Computed values

Compound	Symmetry	Functional	Volume [Å³ per atom]	experimental value
scandium disilicate	P43212	r2SCAN+rVV10	10.6	Sc2Si2O7 (C2/m): volume 11.47 Å³/atom (diffraction)
Y2AlGe2	P4/mbm	DFT-r2SCAN	21.1	-
δ-FeAl3Si2	Pbcn	DFT-r2SCAN	14.2	-
Cs2TlSb7	P-1	r2SCAN+rVV10	46.1	-
AgAuGa2S4	Pbam	r2SCANh	22.0	-
ScIn2Ga3O9	P63cm	DFT-r2SCAN	11.3	-
Ag2WMoO6	Fm-3m	DFT-r2SCAN	11.8	-
Y2Au6Cd	Fmmm	DFT-r2SCAN	20.2	-
gallium phosphide	Cm	DFT-r2SCAN	21.0	GaP (F-43m): volume 20.24 Å³/atom (diffraction)
Ba2BiH2	I4/mmm	r2SCAN+rVV10	27.6	-
orthorhombic gadolinium nickelate	-	DFT-r2SCAN	10.7	-
La2MgO4	Cmce	PBE0	13.7	-
Ga2GeSe	P-4m2	DFT-HSE06	24.1	-
Hf5Nb2N7	P-1	DFT-r2SCAN	11.4	-
Tl2CuCdScTe4	C2/m	DFT-r2SCAN	30.6	-
Se8S	C2	DFT-r2SCAN	29.1	-
Sc3VO	P4/mmm	DFT-r2SCAN	17.6	-
Ca4Pb6Si6O21Cl2	P63/m	r2SCAN+rVV10	14.8	volume 14.97 Å³/atom (diffraction)
KBaTlGe	F-43m	DFT-r2SCAN	33.9	-
CuHgZnInTe4	I-4	DFT-r2SCAN	31.0	-
K5InSe4	Pbca	r2SCAN+rVV10	36.9	-
V2Mn5Co2Ga3	Immm	DFT-r2SCAN	12.9	-
DyGa	Cmcm	DFT-r2SCAN	23.6	volume 24.02 Å³/atom (diffraction)
TlF-I	P4/nmm	rev-vdW-DF2	21.9	volume 21.91 Å³/atom (diffraction)
Cu2NiO2	C2/c	r2SCAN+U	12.5	-
La3ScO6	R-3	DFT-HSE06	16.4	-
ordered LiCaGa0.5Al0.5N2	P21	r2SCAN+rVV10	11.4	-
CdZnSb4	F222	r2SCAN+rVV10	29.2	-
ScTi4N4	I4/m	DFT-PBEsol	10.7	-
MgBeSi2C3	P63/mmc	r2SCANh	9.6	-
TlNbI6	R3	r2SCAN+rVV10	40.2	-
Co3TiO8	Immm	DFT-r2SCAN	9.1	-